Simulation summary

| Formula | Space group | Case | expt. | Functional | Remark | Result |
|---|---|---|---|---|---|---|
| As1 Ca2 H2 P1 Zn2 | Cm, No. 8 | - | - | r²SCAN | - | crystallographic density D<sub>x</sub> 3.835 g/cm3; mean nearest-neighbour distance 2.056 angstrom; unit cell dimension a 20.57 angstrom; lattice constant b 4.060 angstrom; c-axis lattice parameter 7.034 angstrom; angle between the a and c axes of the conventional cell 110.0 degrees |
| At1 Cl5 La2 | Pm, No. 6 | neutral Cl vacancy (site 5 of 5), 32-atom cell | - | r²SCAN+D3(BJ)-ATM | - | total spin moment per cell 1 μB; maximum local spin moment 0.167 μB |
| IrNi5CuAu | Immm | - | - | LDA | doubtful: the smearing may have much effect on the result | spin polarization P close to the Fermi level -5.39 %; maximum local spin moment 0.089 μB |
| scheelite scandium vanadate | - | - | ScVO4 (I41/amd): optical gap = 3.49 eV (77 K, lowest band of the luminescence excitation spectrum) | LDA | - | calculated min. direct gap 2.471 eV |
| O6 Ta2 V1 | P4<sub>2</sub>/mnm, No. 136 | - | - | PBEsol+DMFT | not the ground state | largest persistent d-electron local moment in the paramagnet 2.894 μB; largest instantaneous d-shell moment m<sub>inst</sub> 2.995 μB |
| Au1 Ca4 Pt1 | C2/c, No. 15 | - | - | r²SCAN | - | formation enthalpy -0.71 eV/atom |
| Ca5 In2 | C2/c, No. 15 | - | - | LDA | - | N(E) within ~0.4 eV of E<sub>F</sub> 0.718 states/eV per atom |
| AgCuNiSn | R-3m | neutral Sn vacancy (next to 6 Cu and 2 Ni), 32-atom cell, from the pure elements | - | r²SCAN | doubtful | E<sub>f</sub> 0.36 eV |
| Ba1 Si1 Zn1 (11-20) | P6<sub>3</sub>/mmc, No. 194 | 8.6 Å film | - | GGA-PBEsol | - | workfunction 3.03 eV |
| Pd1 Si2 Y3 Zn3 (10-10) | P-62m, No. 189 | 11.7 Å film | - | HSE | - | N(E) within ~0.2 eV of E<sub>F</sub> 0.345 states/eV per atom |
| Sc3ZnAl3Si2 | P-62m | - | - | GGA-PBEsol | - | N(E) within ~0.2 eV of E<sub>F</sub> 0.531 states/eV per atom; arithmetic mean of the Voigt and Reuss shear moduli 64.00 GPa; VRH Young's modulus 158.4 GPa; elastic constant C<sub>11</sub> 177.2 GPa; elastic constant C<sub>12</sub> 65.18 GPa; elastic constant C<sub>13</sub> 62.89 GPa |
| V4CrMn | P4/mmm | (110) surface, 4.1 Å film | - | LDA | - | calculated bandgap 0.00 eV |
| Au1 Cu6 Sn5 | P-6m2, No. 187 | neutral Sn self-interstitial, 36-atom cell | - | BEEF-vdW | - | N(E) within ~0.4 eV of E<sub>F</sub> 0.340 states/eV per atom |
| Sc8InS4 | I4/m | neutral Sc interstitial, 26-atom cell, from the pure elements | - | OFR2 | doubtful: it includes the strain energy of another functional's geometry | E<sub>f</sub> 2.84 eV |
| As1 Cu1 Li1 Rb1 | P2<sub>1</sub>/m, No. 11 | - | - | GGA-PBEsol | - | bulk elastic modulus 25 GPa |
| Pd2 Ta3 | I4/mmm, No. 139 | Au substitutional on Pd, 5.56% Au | - | r²SCAN-L | - | N(E) within ~0.4 eV of E<sub>F</sub> 0.717 states/eV per atom |
| InGa3Se3S | - | Zn substituting for Ga (next to 1 In, 1 S and 2 Se) in a sheet, 1 in 12 | - | GGA-PBEsol | - | total spin moment per cell 1 μB; maximum local spin moment 0.124 μB |
| Al4 Co3 Ni2 Ru3 | P2/m, No. 10 | - | - | HSE | doubtful: it includes the strain energy of another functional's geometry | formation enthalpy -0.39 eV/atom |
| AuIn4Sb | R-3m | (11-20) surface, 9.2 Å film | - | OFR2 | - | calculated bandgap 0.00 eV |
| cesium tetrafluoroaluminate | P-62m, No. 189 | Hg substitutional on Al, 1 in 6 | - | r²SCAN | - | total spin moment per cell 1 μB; maximum local spin moment 0.335 μB |
| Zr2N2O | C2/m | (100) surface, 9.5 Å film | - | r²SCAN | - | surface energy 1.12 J m⁻² |
| Ge1 V1 (0 0 1) | P2<sub>1</sub>3, No. 198 | 4.8 Å film | - | WC | doubtful: it includes the strain energy of another functional's geometry | surface energy 1.72 J m⁻² |
| RbCaH6N3 | C2/c | neutral N vacancy (4-fold site), 44-atom cell | - | r²SCAN | doubtful: the moment doesn't fit the electron count, so bands are partly filled on this k-mesh | calculated maximum bandgap in the neighbourhood of the Fermi energy 2.872 eV; calculated E<sub>LUMO</sub> − E<sub>HOMO</sub> 0.000 eV |
| N1 O3 Sc3 (0 1 0) | P2<sub>1</sub>/m, No. 11 | 6.3 Å film | - | HLE16 | - | valence band maximum below the vacuum level 6.28 eV |